Mg$_2$GaSbN$_4$ (space group Pc, no. 7) by HSE06 -> calculated bandgap 2.92 eV
NaAcMg4Zn12N12 (space group R3) by r2SCANh -> calculated bandgap 1.21 eV
Sc2Ga4O9 (space group P63/mcm) by r2SCAN -> calculated bandgap 3.41 eV
Ba$_4$Sr$_4$Y$_4$Al$_3$SiO$_{17}$N$_2$F (space group Cm, no. 8) by HSE06 -> calculated bandgap 4.06 eV
Cs$_2$AuF (space group Pnma, no. 62) by HSE06 -> calculated bandgap 3.39 eV
Lu$_2$UO$_6$ (space group P$\bar{3}$m1, no. 164) by HSE06 -> calculated bandgap 3.20 eV
BaIrO$_3$ (space group C2/c, no. 15) by r2SCAN -> calculated bandgap 0.00 eV; vs measured: BaIrO3 (9R, C2/m): optical gap 0.15 eV (single crystal, approximate, gap opening below the 180 K magnetic transition)
Cs$_2$MgO$_2$ (space group Ibam, no. 72) by HSE06 -> calculated bandgap 3.50 eV
Sn$_{32}$GeS$_7$F$_{48}$ (space group R3, no. 146) by HSE06 -> calculated bandgap 1.14 eV
AgZn$_6$AlTe$_2$S$_6$ (space group Cm, no. 8) by r2SCAN -> calculated bandgap 2.18 eV
orthorhombic antiperovskite Ba$_3$GeO by PBEsol -> calculated bandgap 0.21 eV; vs measured: band gap 0.58 eV (orthorhombic inverse perovskite, ceramic, 300 K, diffuse reflectance)
Co$_9$S$_4$ (space group I4/m, no. 87) by r2SCAN -> calculated bandgap 0.00 eV